First-principles data

Calculations on Mg2SiO4 in P-3m1 with optB88-vdW yield a theoretical maximum bandgap in the neighbourhood of the Fermi energy of 4.922 eV and a theoretical energy gap between occupied and unoccupied states of 4.922 eV. In experiments on Mg2SiO4 (Pnma), the optical gap is 8.4 eV (optical absorption and reflectivity). Calculations on a Sn dopant on an As site (SnAs) in rhombohedral RbK2Cu3As2 (rubidium potassium copper arsenide) in R-3m (sublattice concentration 1/8) with WC yield a theoretical maximum bandgap in the neighbourhood of the Fermi energy of 0.677 eV and a theoretical energy gap between occupied and unoccupied states of 0.000 eV. Calculations on Ta2VO6 in P42/mnm with r2SCAN0 (remark: not the ground state) yield a theoretical maximum bandgap in the neighbourhood of the Fermi energy of 2.628 eV, a theoretical energy gap between occupied and unoccupied states of 2.628 eV and a highest spin moment of any atom of 2.388 Bohr magnetons. With HSE06, we obtain for a neutral I monovacancy (VI) in orthorhombic Li3ClI2 in Imm2 (simulation box of 30 atoms) a theoretical maximum bandgap in the neighbourhood of the Fermi energy of 3.162 eV, a theoretical energy gap between occupied and unoccupied states of 1.099 eV, a net spin magnetic moment per cell of 1 Bohr magnetons and a highest spin moment of any atom of 0.037 Bohr magnetons. With HSE12, we obtain for tetragonal ordered AgIn0.5Ga0.5Te2 in I-42m a theoretical maximum bandgap in the neighbourhood of the Fermi energy of 1.050 eV and a theoretical energy gap between occupied and unoccupied states of 1.050 eV. Measurements on AgIn0.5Ga0.5Te2 (alloy, I-42d) find a band gap of 1.12 eV (film, 295 K, optical absorption edge). Calculations on a Ge dopant on a Si site (GeSi) in orthorhombic Zn2BaSi2O7 in Cmcm (sublattice concentration 1/4) with M06-SX yield a theoretical maximum bandgap in the neighbourhood of the Fermi energy of 5.389 eV and a theoretical energy gap between occupied and unoccupied states of 5.389 eV. With HSE06, we obtain for a neutral Ge-on-Na antisite (site 1 of 2) in Na2CdGeO4 in I-4 (40-atom cell) a theoretical maximum bandgap in the neighbourhood of the Fermi energy of 2.232 eV and a theoretical energy gap between occupied and unoccupied states of 0.000 eV. Calculations on monoclinic Zn3Mo2O9 (zinc molybdenum oxide) in P21/m with PBE0-1/3 yield a theoretical maximum bandgap in the neighbourhood of the Fermi energy of 6.060 eV and a theoretical energy gap between occupied and unoccupied states of 6.060 eV. Calculations on Y substituting for Hf in a sheet of HfTeSe4 (25% Y) with TASK yield a theoretical maximum bandgap in the neighbourhood of the Fermi energy of 1.622 eV and a theoretical energy gap between occupied and unoccupied states of 0.000 eV. Calculations on CaGe2O5 in P-1 with LDA yield a theoretical maximum bandgap in the neighbourhood of the Fermi energy of 2.661 eV and a theoretical energy gap between occupied and unoccupied states of 2.661 eV. With HSE06+D3(BJ), we obtain for an Al dopant on a Ga site (AlGa) (site 1 of 2) in rhombohedral ordered In0.5Ga0.5Se in R3m (sublattice concentration 1/8) a theoretical maximum bandgap in the neighbourhood of the Fermi energy of 1.398 eV and a theoretical energy gap between occupied and unoccupied states of 1.398 eV. Calculations on a neutral Ni-on-Al antisite defect (NiAl) (6-fold site) in inverse spinel nickel(II) aluminate in Imma (simulation box of 28 atoms) with HSE06 yield a theoretical maximum bandgap in the neighbourhood of the Fermi energy of 3.776 eV, a theoretical energy gap between occupied and unoccupied states of 0.000 eV, a net spin magnetic moment per cell of 9 Bohr magnetons and a highest spin moment of any atom of 1.682 Bohr magnetons. Experiment gives undoped NiAl2O4 (spinel, Fd-3m) an optical gap of 3.34 eV (ceramic, 298 K, UV-Vis absorption). With rSCAN, we obtain for a neutral Tl monovacancy (VTl) (site 1 of 2) in rhombohedral RbTlBr3 (rubidium thallium bromide) in R-3 (simulation box of 40 atoms) (remark: doubtful: the result may have an error that comes from the set-up or the analysis) a theoretical maximum bandgap in the neighbourhood of the Fermi energy of 0.936 eV. Calculations on a Ca dopant on a Sr site (CaSr) in rhombohedral BiSrBaAt in R3m (sublattice concentration 1/7) with optPBE-vdW yield a theoretical maximum bandgap in the neighbourhood of the Fermi energy of 0.943 eV and a theoretical energy gap between occupied and unoccupied states of 0.943 eV. With r²SCAN, we obtain for monoclinic AsOF in Cc a theoretical maximum bandgap in the neighbourhood of the Fermi energy of 4.662 eV and a theoretical energy gap between occupied and unoccupied states of 4.662 eV. With M06-SX, we obtain for monoclinic ordered PbSe0.5Te0.5 in C2/m a theoretical maximum bandgap in the neighbourhood of the Fermi energy of 1.228 eV and a theoretical energy gap between occupied and unoccupied states of 1.228 eV. Experiment gives PbSe0.5Te0.5 (alloy, Fm-3m) a band gap of 0.3 eV (300 K, optical gap). Calculations on an Al dopant on a Ga site (AlGa) (site 4 of 5) in monoclinic ordered In0.375Ga0.625Se0.75S0.25 in Pm (sublattice concentration 1/10) with HISS yield a theoretical maximum bandgap in the neighbourhood of the Fermi energy of 1.992 eV and a theoretical energy gap between occupied and unoccupied states of 1.992 eV. Calculations on a neutral O interstitial (O_i) in rhombohedral Rb3BiF6 (rubidium bismuth fluoride) in R3 (simulation box of 30 atoms) with HSE06 yield a theoretical maximum bandgap in the neighbourhood of the Fermi energy of 3.217 eV, a theoretical energy gap between occupied and unoccupied states of 1.640 eV, a net spin magnetic moment per cell of 2 Bohr magnetons and a highest spin moment of any atom of 1.199 Bohr magnetons. With r²SCAN, we obtain for a Ga dopant on a Sn site (GaSn) in cubic Ca6SnO8 (calcium tin oxide) in Fm-3m (sublattice concentration 1/4) a theoretical maximum bandgap in the neighbourhood of the Fermi energy of 3.717 eV and a theoretical energy gap between occupied and unoccupied states of 0.000 eV. With HSE06, we obtain for monoclinic ordered K1.5Na0.5AgAs in Pm a theoretical maximum bandgap in the neighbourhood of the Fermi energy of 1.425 eV and a theoretical energy gap between occupied and unoccupied states of 1.425 eV. Calculations on monoclinic Mg4CdZnSe6 (magnesium cadmium zinc selenide) in P2/m with optB86b-vdW yield a theoretical maximum bandgap in the neighbourhood of the Fermi energy of 0.634 eV and a theoretical energy gap between occupied and unoccupied states of 0.634 eV. With HSE06, we obtain for a S dopant on an O site (SO) in tetragonal BaMoO4 (barium molybdate(VI)) in I41/amd (sublattice concentration 1/32) a theoretical maximum bandgap in the neighbourhood of the Fermi energy of 4.301 eV and a theoretical energy gap between occupied and unoccupied states of 4.301 eV. Experiment gives undoped BaMoO4 (scheelite, I41/a) an optical gap of 4.3 eV (powder, solid-state synthesis at 900 C, crystallite size 154 nm, UV-Vis absorption). With DD-RSH-CAM, we obtain for trigonal ordered Sc0.125In0.375Al0.5N in P3m1 a theoretical maximum bandgap in the neighbourhood of the Fermi energy of 2.229 eV and a theoretical energy gap between occupied and unoccupied states of 2.229 eV. Calculations on As2Se3 in C2/m with rVV10 yield a theoretical maximum bandgap in the neighbourhood of the Fermi energy of 0.569 eV and a theoretical energy gap between occupied and unoccupied states of 0.569 eV. In experiments on As2Se3 (amorphous), the optical gap is 1.76 eV (298 K, Tauc gap). With HISS, we obtain for triclinic Nb2O5 (diniobium pentoxide) in P-1 a theoretical maximum bandgap in the neighbourhood of the Fermi energy of 4.453 eV and a theoretical energy gap between occupied and unoccupied states of 4.453 eV. In the lab, Nb2O5 (orthorhombic, Pbam) shows a band gap of 3.5 eV. With rVV10, we obtain for a vanadium dopant on a Se site (site 2 of 2) in beta-selenious anhydride (sublattice concentration 1/8) (remark: doubtful) a theoretical maximum bandgap in the neighbourhood of the Fermi energy of 1.561 eV. Calculations on a Ti dopant on a Ba site (TiBa) in tetragonal barium dioxide in I4/mmm (sublattice concentration 1/8) with HSE06 yield a theoretical maximum bandgap in the neighbourhood of the Fermi energy of 4.005 eV and a theoretical energy gap between occupied and unoccupied states of 4.005 eV. Calculations on a neutral F monovacancy (VF) in trigonal LiSrCuF6 (lithium strontium copper fluoride) in P312 (simulation box of 27 atoms) with LDA+U (remark: doubtful) yield a theoretical maximum bandgap in the neighbourhood of the Fermi energy of 1.929 eV. Calculations on a Sc dopant on a Sn site (ScSn) in ilmenite zinc tin trioxide (25% Sc-doped) with HSE06 yield a theoretical maximum bandgap in the neighbourhood of the Fermi energy of 3.335 eV, a theoretical energy gap between occupied and unoccupied states of 0.000 eV, a net spin magnetic moment per cell of 1 Bohr magnetons and a highest spin moment of any atom of 0.139 Bohr magnetons. In experiments on undoped ZnSnO3 (R-3), the band gap is 3.7 eV (powder, optical absorption). With rVV10, we obtain for a neutral S vacancy (site 2 of 6) in Sn5S6Se4 in P3m1 (45-atom cell) a theoretical maximum bandgap in the neighbourhood of the Fermi energy of 0.449 eV and a theoretical energy gap between occupied and unoccupied states of 0.449 eV. As measured, undoped SnS1.2Se0.8 (alloy, P-3m1) has a band gap of 1.71 eV (300 K, piezoreflectance). With PBEsol, we obtain for a Mg dopant on an In site (MgIn) (next to 1 As and 3 Sb) in triclinic Al4In2AsSb5 in P1 (sublattice concentration 1/4) a theoretical maximum bandgap in the neighbourhood of the Fermi energy of 0.269 eV and a theoretical energy gap between occupied and unoccupied states of 0.000 eV. Calculations on tetragonal HgSnAs2 (mercury tin arsenide) in I-42d with B3LYP (remark: doubtful: the k-mesh, or the interpolation on it, may be too coarse) yield a theoretical maximum bandgap in the neighbourhood of the Fermi energy of 0.315 eV and a theoretical energy gap between occupied and unoccupied states of 0.315 eV.